Formula & Symmetry & Theory & Average volume per atom [A^3/atom] & experiment \\
\hline
TiPN3 & Pmc21 & r²SCAN & 12.0 & - \\
SiAsCl & Pnnm & r²SCAN+rVV10 & 24.1 & - \\
Pd4HgIn3 & P4/mmm & GGA-PBEsol & 17.1 & - \\
ZrI2 & R3m & vdW-DF3-opt2 & 30.2 & ZrI2 (P21/m): volume 31.61 Å³/atom (diffraction) \\
CsKLiGaF6 & R-3m & r²SCAN & 14.0 & - \\
NaLi2InP2 & I-42d & r²SCAN+rVV10 & 20.0 & - \\
Co3Sn2Si & P6/mmm & r²SCAN & 15.4 & - \\
YNiN & P42/mmc & r²SCAN & 14.3 & - \\
SbI3 & Pnma & r²SCAN+D4 & 43.4 & SbI3 (R-3): volume 42.20 Å³/atom (diffraction) \\
Al5C3N & P63mc & r²SCAN & 11.3 & volume 11.22 Å³/atom (diffraction) \\
PbTaSeS & P3m1 & r²SCAN & 23.2 & - \\
Bi2O2Se (bismuth oxyselenide) & I4/mmm & r²SCAN+D4 & 18.4 & volume 18.49 Å³/atom (diffraction) \\